Within WC, Al1 As3 In2 (P3m1, No. 156) (remark: doubtful: the gap is so narrow that the bands may be crossed or inverted) is found to have a calculated E$_g$ of 0.13 eV.
Within PBEsol0, Ca1 Cd2 P2 (P$\bar{3}$m1, No. 164) is found to have a calculated E$_g$ of 2.26 eV. Measurements on it find a band gap of 1.58 eV (powder, photoluminescence).
Ga1 O6 Sb1 Sr2 (P4/mmm, No. 123) (on the lattice of Ba2GaSbO6) was studied in PBE, where its calculated E$_g$ equals 0.00 eV. In experiments on unstrained Ga1 O6 Sb1 Sr2 (I4/m), the band gap is 3.52 eV (powder, 295 K, diffuse reflectance).
Within HSE06@PBE, HfSnO4 (I41/a) is found to have a calculated E$_g$ of 4.85 eV.
As1 O6 Pb1 Sb1 (P$\bar{3}$1c, No. 163) (-1.2% biaxial strain in the (0001) plane) was studied in HSE06@PBE, where its calculated E$_g$ equals 3.45 eV.
La1 O6 Pb2 Ta1 (R$\bar{3}$, No. 148) (R-3 order with 64% unlike pairs) was studied in PBEsol, where its calculated E$_g$ equals 2.06 eV.
Within HSE06@PBE, wurtzite ZnO (P63mc) is found to have a calculated E$_g$ of 2.45 eV. As measured, it has a band gap of 3.37 eV (powder, 10 K, photoluminescence).
Ge3 Ni1 Pt2 Ti3 (I$\bar{4}$m2, No. 119) was studied in AM05, where its calculated E$_g$ equals 0.70 eV.
Al2 As1 Ga2 P3 (Pm, No. 6) was studied in GW (G₀W₀@PBE), where its calculated E$_g$ equals 1.87 eV.
lithium indate (P4/mmm, No. 123) (started as P4/mmm) was studied in r2SCAN, where its calculated E$_g$ equals 0.00 eV. As measured, LiInO2 (I41/amd) has an optical gap of 4.0 eV (from a Tauc plot, at an unstated temperature, by diffuse reflectance, on a powder).
Within RPBE, Ge1 Mg2 O6 Ti1 (R3, No. 146) is found to have a calculated E$_g$ of 3.11 eV.
Within HSE06@PBE, Al5 As6 In1 (P3m1, No. 156) is found to have a calculated E$_g$ of 1.61 eV.